tetragonal strontium beryllium nitride (SrBe2N2) [I4/mcm, No. 140]
functional: r²SCAN
remark: doubtful: two programs disagree under PBEsol
α⊥c(300 K): 1.679 ×10⁻⁶ K⁻¹

tetragonal AlPO4 (aluminum orthophosphate) [I-4, No. 82]
functional: GGA-PBEsol
remark: doubtful
α⊥c(300 K): 36.48 ×10⁻⁶ K⁻¹
linear expansion coefficient α∥c at 300 K: -28.44 ×10⁻⁶ K⁻¹
experimental value: AlPO4 (P3121): linear thermal expansion coefficient = 15.9 10⁻⁶/K (in the basal plane, 298 K, lattice parameters against temperature), linear thermal expansion coefficient = 9.7 10⁻⁶/K (along c, 298 K, lattice parameters against temperature)

Cu [R-3m]
functional: GGA-PBEsol
remark: doubtful: the k-mesh, or the interpolation on it, may be too coarse
α⊥c(300 K): 13.79 ×10⁻⁶ K⁻¹
linear expansion coefficient α∥c at 300 K: 14.85 ×10⁻⁶ K⁻¹
experimental value: Cu (Fm-3m): linear thermal expansion coefficient = 16.8 10⁻⁶/K (OFHC copper), linear thermal expansion coefficient = 17 10⁻⁶/K (annealed)